Calculated properties

Compound  Space group  System  Functional  Remark  Cell volume per atom [A^3/atom]  measured
tetragonal NpNi2Ge2  P4/mmm  -  SevenNet-l3i5 (machine-learned potential)  -  16.3  -
tetragonal Ca5PdAg4  P4/mmm  -  PET-OMAD-S (machine-learned potential)  -  23.4  -
hexagonal ordered Ta0.375Nb0.625N  P-6m2  P-6m2-ordered, unlike-pair fraction 6%  r²SCAN  -  10.8  -
Ti2W2AgCu5  P4mm  -  r²SCAN  -  14.1  -
orthorhombic Ca2Zr2S3O3  Fmm2  -  PET-OMat-S (machine-learned potential)  -  18.3  -
zeta′-Au5Sn  -  -  HSE06  -  18.4  volume 17.88 Å³/atom (diffraction)
BaCa5O6  C2/m  -1.5% biaxial strain in the (001) plane  SevenNet-l3i5 (machine-learned potential)  -  15.2  -
rhombohedral Mg3VCo4  R-3m  -  r²SCAN  -  12.6  -
orthorhombic RhPd3  Pmmn  -  r²SCAN  doubtful: the run may have ended in a false, metastable or unconverged electronic or spin state  14.7  -
rhombohedral zinc germanium diphosphide  R3m  -  PET-OMAD-S (machine-learned potential)  -  19.8  ZnGeP2 (I-42d): volume 20.05 Å³/atom (diffraction)
orthorhombic Mg2Cd3S3Se2  Imm2  uniaxially strained by +1% along [001]  r²SCAN  -  25.6  -
Hf3Co4Ge4  Immm  -  BEEF-vdW  -  14.9  -